| Compound | Symmetry | Case | Theory | Computed band gap [eV] | experiment |
|---|---|---|---|---|---|
| cubic perovskite LaScO3 | - | - | HSE06 | 4.20 | LaScO3 (Pnma): band gap 6.0 eV (onset of optical conductivity) |
| TiSnS4 | Imma | +1% uniaxial strain along [001] | PBE | 0.00 | - |
| trigonal ordered W0.5Mo0.5Se0.5Te1.5 | P3m1 | -2.4% biaxial strain parallel to (0001) | PBE | 0.61 | - |
| tetragonal ordered Ag3Zn0.5Mg0.5 | P4/mmm | - | PBE | 0.00 | - |